First-principles data

Formula  Symmetry  System  Method  Theoretical energy gap [eV]  experiment
tetragonal MgHgSi2P4  #82  -  DFT-LDA  1.4  -
chalcopyrite MgSnAs2  #122  -  LAK  1.4  -
orthorhombic yttrium orthoaluminate  #26  -  r2SCAN meta-GGA  5.0  -
tetragonal BeZnS2  #115  3 GPa  HSE06+D3(BJ)  4.0  -
rhombohedral Sr2FeCuO6  #148  -  PBEsol+DMFT  0.0  -
tetragonal Ga3NP2  #119  uniaxially strained by -2% along [001]  GLLB-SC  1.1  -
orthorhombic MgCd2HgO4  #65  -  r2SCAN+D3(BJ)  0.0  -
trigonal HfTi2VN4  #156  -  mBEEF  0.0  -
Ga2PSb  I-42d  -  DD-RSH-CAM  1.5  -
orthorhombic BaYAgTe3  #63  -  r2SCAN+SOC  0.9  -
tetragonal MgCd2S2Se  #119  keeping the MgZn2S2Se lattice  DFT-LDA  1.6  -
monoclinic Ba2BiNbO6  #12  uniaxially strained by +1.6% along [001]  HSE06 hybrid DFT  3.0  Ba2BiNbO6 (double perovskite, R-3): band gap = 2.8 eV (film, 300 K, UV-vis-NIR absorption)
tetragonal Ti2MoRu  #123  -  HSE06 hybrid DFT  0.0  -
alpha-molybdenum ditelluride  -  under uniaxial strain of +2% in the [0001] direction, other dimensions fixed  TASK  1.2  unstrained MoTe2 (2H, P63/mmc): band gap = 1.0 eV
trigonal NaHf2N3  #164  -  evGW0@PBEsol  2.9  -
trigonal Pb2BO3Br  #150  -  optB88-vdW  3.3  band gap = 3.33 eV (UV absorption edge)